Benchmark for Rb2TeBr6 (Fm-3m)

Band gap: calculated: GW (G0W0@PBE) 2.73 eV; LDA 1.58 eV; HSE03 2.16 eV; r2SCAN 2.14 eV | expt.: 2.07 eV (optical gap, powder, UV-visible absorption edge); 2.0 eV (optical gap, 300 K, diffuse reflectance); 2.19 eV (optical gap, optical)
Lattice constant a: calculated: LDA 10.42 Å | expt.: 10.774 Å (synchrotron powder X-ray diffraction); 10.713 Å (X-ray diffraction)